Computed values

Q: What does SOGGA give for Ga4Al2N4SbP in Cm?
A: The average volume per atom is 14 Å^3/atom.

Task: estimate the r2SCAN+D3(BJ) result for cubic KRbAgRhF₆ in F-43m.
Answer: formation energy from the elements -2.3 eV/atom

Task: estimate the Stillinger-Weber (force field) result for zinc-blende cadmium(II) sulfide in F-43m (+1% [001] uniaxial strain).
Answer: average volume per atom 25 Å^3/atom
Experiment gives unstrained CdS (F-43m) a volume of 24.81 Å³/atom (diffraction).

Task: estimate the HISS result for Na2S2O5 in P21/m.
Answer: calculated bandgap 5.3 eV

Q: What does HSE06 hybrid DFT give for rhombohedral lanthanum gold silicide LaAuSi₂ in R-3m (remark: doubtful: it includes the strain energy of another functional's geometry)?
A: The formation energy from the elements is -0.5 eV/atom.

Task: estimate the rSCAN result for trigonal magnesium zirconium nitride Mg₂ZrN₂ in P-3m1 (-2% [0001] uniaxial strain).
Answer: DOS within ~0.2 eV of EF 0.231 states/eV per atom, energy relative to the unstrained structure 3.922 meV/atom and axial stress under uniaxial loading (tensile positive) -4.627 GPa

Q: What does HSE06 hybrid DFT give for alpha-PbO2-type GeO2 in Pbcn?
A: The lowest Γ-point phonon frequency excluding acoustic modes (imaginary reported as negative) is 200.5 cm^-1.

Q: What does DFT-LDA give for Ta8CuRuRh2 in I4/mmm?
A: The calculated bandgap is 0.0 eV.

Task: estimate the WC result for zinc-blende beryllium monoxide.
Answer: calculated direct gap Eg,dir 7.479 eV
Measurements on BeO (wurtzite, P63mc) find a band gap of 10.6 eV.

Q: What does MS2 give for TaPt in P4/mmm?
A: The calculated bandgap is 0.0 eV.
Experiment gives TaPt (phase not stated) a band gap of 0 eV (a metal, no gap).

Q: What does WC give for monoclinic Cu₄ZnAl intermetallic in C2/m (biaxial ε∥ = +1.5%, (100) plane)?
A: The DOS within ~0.2 eV of EF is 0.274 states/eV per atom.

Task: estimate the DFT (PBEsol) result for ZrRuS in F-43m.
Answer: average volume per atom 17 Å^3/atom

Task: estimate the r2SCAN+D3(BJ) result for Sr2AuP in Fm-3m.
Answer: electron effective mass m* 0.16 m0

Q: What does DFT (PBEsol) give for orthorhombic ZnGa₂SiN₄ in Pmm2?
A: The average volume per atom is 11 Å^3/atom.

Task: estimate the PET-MAD-S 1.6 (machine-learned potential) result for monoclinic Cs₂Cd₂SPo₂ in C2/m.
Answer: formation energy from the elements -0.9 eV/atom

Q: What does MVS give for monoclinic yttrium silver sulfide YAgS₂ in C2/m?
A: The electron effective mass m* is 0.79 m0.

Q: What does r2SCAN meta-GGA give for rhombohedral MgHg₃S₂Te₂ in R3m?
A: The formation energy from the elements is -0.4 eV/atom.

Q: What does HSE06 hybrid DFT give for monoclinic calcium vanadium oxide Ca₃VO₄ in P2/c?
A: The calculated bandgap is 3.3 eV.

Q: What does DFT (PBEsol) give for Mg2Sn3 in R-3m (on the lattice of Mg2In3) (remark: without LO-TO splitting)?
A: The highest phonon wavenumber at q = 0 (without LO–TO splitting) is 244 cm^-1.

Q: What does TM give for cubic ordered NbGe₀.₂₅Sn₀.₇₅ in P-43m?
A: The formation energy from the elements is 1.3 eV/atom.

Task: estimate the r2SCAN meta-GGA result for trigonal magnesium mercury zinc telluride MgHgZn₂Te₄ in P3m1 (biaxial ε∥ = -1%, (0001) plane) (remark: without LO-TO splitting).
Answer: highest phonon wavenumber at q = 0 (without LO–TO splitting) 278 cm^-1

Q: What does DD-r2SCANH give for BaCa3O4 in Cmmm?
A: The calculated direct gap Eg,dir is 5.402 eV.

Task: estimate the HISS result for rhombohedral ordered Ba₀.₂₅Ca₀.₇₅Pb₂ in R32.
Answer: calculated bandgap 0.0 eV

Task: estimate the HISS result for tetragonal HgHf₂Ti intermetallic in P4/mmm.
Answer: DOS within ~0.2 eV of EF 0.562 states/eV per atom and mean magnitude of the group velocity on the Fermi surface 3.154 10⁵ m/s